| Compound | Space group | Case | Method | Remark | Result | observed |
|---|---|---|---|---|---|---|
| FeHfInIr | No. 216 | - | PBEsol | - | stiffness matrix element C44 115.7 GPa; Voigt-Reuss-Hill Poisson ratio ν_VRH 0.292; longitudinal wave velocity of the polycrystalline aggregate 4.835 km/s; polycrystalline transverse sound velocity 2.621 km/s; Debye temperature from elastic wave velocities 347.9 K | - |
| Cu₂Ga₂ScZr | No. 187 | lattice parameters set to YZrCu₂Ga₂ values | r2SCAN+D3(BJ)+SOC | - | density of states N(E) averaged over approximately EF ± 0.2 eV 0.692 states/eV per atom | - |
| GdO₂Sc | No. 166 | pressure: 12 GPa | optB86b-vdW+U | - | largest on-site spin moment 6.840 Bohr magnetons | - |
| YPd5Ga | P4/mmm | on the lattice of YPd5Si | HSE06 | - | theoretical band gap 0.00 eV | - |
| aluminium monoxycarbide (Al₂CO) | No. 122 | - | r2SCAN | - | lattice constant a 4.409 Å; c-axis length 9.173 Å; ρ 3.054 g/cm3; ⟨dNN⟩ 1.922 Å | Al2CO (wurtzite, P63mc): density 3.09 g/cm³ (X-ray density) |
| Ag₂CdCl₆Sn | No. 146 | - | SCAN | - | theoretical smallest direct gap 3.158 eV | - |
| HfPtSe3Te | P3m1 | +1.5% biaxial strain in the (0001) plane | optB88-vdW | - | V/N 26.2 A^3/atom | - |
| silicon(IV) oxide (SiO₂) | No. 182 | sheared by +3.38% between the [11-20] and [1-100] axes | r2SCAN | without LO-TO splitting | ω_max(Γ) 1246 cm^-1 | unstrained SiO2 (P42/mnm): highest zone-centre phonon 966.2 cm⁻¹ (Raman) |
| lead diselenide (PbSe₂) | No. 140 | -1.5% [100] uniaxial strain | optB88-vdW | - | strain-induced change in total energy 0.449 meV atom⁻¹; uniaxial stress (tension positive) -0.316 GPa | - |
| Fr2Rb4IBr5 | C2/m | - | HSE06 | - | theoretical band gap 4.71 eV | - |
| SSeTe₂Zr₂ | No. 156 | - | HSE06+D3(BJ) | - | density of states N(E) averaged over approximately EF ± 0.4 eV 0.189 states/eV per atom | - |
| Au4Cr | I4/m | - | LDA | not the ground state | net spin moment 0.72 μB/atom | - |
| NiW3B4 | Cm | +1.8% shear strain between [100] and [010] | HISS | - | density of states N(E) averaged over approximately EF ± 0.2 eV 0.220 states/eV per atom; strain-induced change in total energy 2.352 meV atom⁻¹; shear stress 4.223 GPa | - |
| Cd₄MgS₂Se₃ | No. 44 | under biaxial strain of +1.5% in the (001) plane | r2SCAN | - | V/N 27.0 A^3/atom | - |
| N₈Ta₇W | No. 164 | - | r2SCAN | - | ρ 15.24 g/cm3; ⟨dNN⟩ 2.221 Å; lattice constant a 5.783 Å; c-axis length 5.879 Å; mean separation ⟨d⟩ between tungsten and its 6 closest neighbors 2.217 Å; mean separation ⟨d⟩ between tantalum and its 6 closest neighbors 2.225 Å | - |
| MAX-phase AlNTi₂ | - | -2% [1-100] uniaxial strain | HSE06 | - | V/N 12.7 A^3/atom | - |
| Pd₃Pt₂ | No. 139 | under biaxial strain of +1.5% in the (110) plane | SevenNet-l3i5 (machine-learned potential) | - | V/N 15.6 A^3/atom | - |
| Be₆CdS₇ | No. 160 | - | PBEsol | - | V/N 15.4 A^3/atom | - |
| Sn3SbO4F3 | R3 | - | WC | - | effective mass of electrons 1.19 m0 | - |
| beta-dialuminium titanium pentaoxide | - | - | PET-MAD-S 1.6+D3(BJ) (machine-learned potential) | - | V/N 10.1 A^3/atom | - |
| Ti2TaMoNb2C6 | C2 | - | PBEsol | doubtful: it relaxed to a cell whose proportions differ from the given one's by over 8% | heat of formation -0.68 eV/atom | - |
| LaMo₂N₆Y | No. 6 | +2.4% strain along the [001] axis, no transverse cell relaxation | r2SCAN | without LO-TO splitting | ω_max(Γ) 936 cm^-1 | - |
| Sr2ZnO2ClBr | I4mm | - | PBEsol | - | direction-averaged hole mass mh (harmonic mean) 0.715 m0; Hill-averaged shear modulus GH 30.78 GPa; aggregate Young's modulus Y (VRH) 76.83 GPa; stiffness matrix element C11 125.4 GPa; stiffness matrix element C12 78.00 GPa | - |
| MgO₅Zn₄ | No. 160 | - | r2SCAN | - | effective mass of electrons 0.23 m0 | - |